First-principles data

Ti₂ScAs [No. 63]; MACE-MPA-0 (machine-learned potential); heat of formation: -0.66 eV per atom
Li2CdGeTe4 [I-42m]; LDA (remark: doubtful: it includes the strain energy of another functional's geometry); heat of formation: -0.44 eV per atom
CdMgGe₂As₄ [No. 1]; r2SCAN+D3(BJ) (remark: doubtful: it includes the strain energy of another functional's geometry); heat of formation: -0.24 eV per atom
Ga₄PAsSb₂ [No. 38]; PBEsol; heat of formation: -0.18 eV per atom
LaSO [No. 64]; r²SCAN; heat of formation: -2.95 eV per atom
AlGaPd₂Sr [No. 119]; PET-OMat-S (machine-learned potential); heat of formation: -0.69 eV per atom
RuTa [No. 63]; r²SCAN; heat of formation: -0.27 eV per atom
Pd₇Ge [No. 225]; PBEsol; heat of formation: -0.22 eV per atom
NiCoIn₂Sb₂ [No. 160]; RPA@r2SCAN; heat of formation: -0.13 eV per atom
V₂HfBaO₈ [No. 164]; PBEsol; heat of formation: -2.96 eV per atom
CuInS₂ [No. 166]; HSE06; heat of formation: -0.53 eV per atom; vs observed: CuInS2 (I-42d): formation enthalpy -222 kJ/mol (give or take 0.034, from 902 to 1,110 K, by Knudsen-cell mass spectrometry)
HfTiPt10 [C2/m]; SevenNet-l3i5 (machine-learned potential); heat of formation: -0.72 eV per atom
BiY₄Te₃ [No. 13]; PET-MAD-S 1.6 (machine-learned potential); heat of formation: -1.44 eV per atom
BiPbTe₃ [No. 162]; r2SCAN+D3(BJ); heat of formation: -0.11 eV per atom
Ba₄SrCaN₂Bi₂ [No. 65]; HSE06; heat of formation: -0.89 eV per atom
Sc₄CSb₂ [No. 139]; PET-OMat-S (machine-learned potential); heat of formation: -0.86 eV per atom
La6InGe2 [P-62m]; PBEsol; heat of formation: -0.56 eV per atom
RuAg₃F₇ [No. 8]; r²SCAN (remark: doubtful: it includes the strain energy of another functional's geometry); heat of formation: -1.54 eV per atom
AlGaCdSe₂TeS [No. 1]; optB88-vdW (remark: doubtful: it includes the strain energy of another functional's geometry); heat of formation: -0.73 eV per atom
AgNiAs [No. 216]; HSE06; heat of formation: 0.08 eV per atom
IrGa₆TeSe [No. 190]; PBEsol; heat of formation: -0.19 eV per atom
Zn₂HgPbTe₂Se₂ [No. 1]; r²SCAN; heat of formation: -0.47 eV per atom
Sn₂TiTe₆ [No. 148]; r2SCAN+D3(BJ); heat of formation: -0.33 eV per atom
Pb₂SrBa₃O₈ [No. 38]; LDA (remark: doubtful: it includes the strain energy of another functional's geometry); heat of formation: -2.45 eV per atom
BaAl2Sn2O8 [P-3]; SevenNet-l3i5 (machine-learned potential); heat of formation: -2.29 eV per atom
AuNa₂Rb₂Br₂Cl [No. 10]; rSCAN (remark: doubtful: it includes the strain energy of another functional's geometry); heat of formation: -1.48 eV per atom
Li2Ba2AsBi [P-6m2]; HSE06; heat of formation: -1.05 eV per atom
In₃NiMn₂ [No. 123]; PBEsol; heat of formation: 0.11 eV per atom
Pt₃SSe₅ [No. 157]; r²SCAN (remark: doubtful: it includes the strain energy of another functional's geometry); heat of formation: -0.44 eV per atom
NbSiC₂ [No. 156]; TPSS (remark: doubtful: it includes the strain energy of another functional's geometry); heat of formation: 0.03 eV per atom
AgCr₃O₈ [No. 12]; LDA (remark: doubtful: it includes the strain energy of another functional's geometry); heat of formation: -1.81 eV per atom
Al₂In₃N₂Sb₃ [No. 160]; MACE-MPA-0 (machine-learned potential); heat of formation: 0.09 eV per atom